Calculated properties

Crystal	Space group	System	Method	Remark	top zone-centre optical mode [cm⁻¹]	experiment
Co8Pt	I4/mmm	-	MACE-MPA-0 (machine-learned potential)	without LO-TO splitting	240	-
Ge2 Pt2 Y1	#129	at 3 gigapascals	r2SCAN	doubtful: it relaxed to a cell whose proportions differ from the given one's by over 8%; without LO-TO splitting	266	-
Cu3 Pb1	#166	-	PET-OMat-S (machine-learned potential)	without LO-TO splitting	243	-
C10H14O4Pt	#2	at 3 gigapascals	rVV10	without LO-TO splitting	3144	-
C6 Cl8 O4	#2	-	SevenNet-0+D3(BJ) (machine-learned potential)	doubtful: it relaxed to a cell whose proportions differ from the given one's by over 8%; without LO-TO splitting	1771	-
Ag1 Br1 Pb1 Se1	#129	-	rVV10	without LO-TO splitting	166	-
Ni1 S4 Y5	#87	-	MACE-MPA-0 (machine-learned potential)	without LO-TO splitting	254	-
La1 Na2 O4 Y1	#10	-	MACE-MPA-0 (machine-learned potential)	without LO-TO splitting	469	-
rock-salt NiO	-	-0.8% (001) biaxial strain	SevenNet-0 (machine-learned potential)	not the ground state; without LO-TO splitting	238	NiO (Fm-3m): highest zone-centre phonon 399 cm⁻¹ (at room temperature, by infrared reflectivity, on a single crystal)
Al5 Sr2 Zn3	#115	-	PET-OMAD-S (machine-learned potential)	without LO-TO splitting	324	-
Al2 Ca1 S4	#97	+1.6% [100] uniaxial strain	PBEsol	without LO-TO splitting	507	-
Ag4 Ge1 Se4 Si1 Te4 Zn2	#5	-	MACE-MPA-0 (machine-learned potential)	without LO-TO splitting	340	-
UBi2O6	P-3m1	+1% biaxial strain in the (0001) plane	PBEsol	without LO-TO splitting	636	-
Ga1 O3 Y1	#221	-	vdW-DF-C09	without LO-TO splitting	736	-
Fe1 Si1 Zr1	#129	-	HSE06	without LO-TO splitting	420	-
Xe	#194	at 1.5 gigapascals	rVV10	without LO-TO splitting	79	-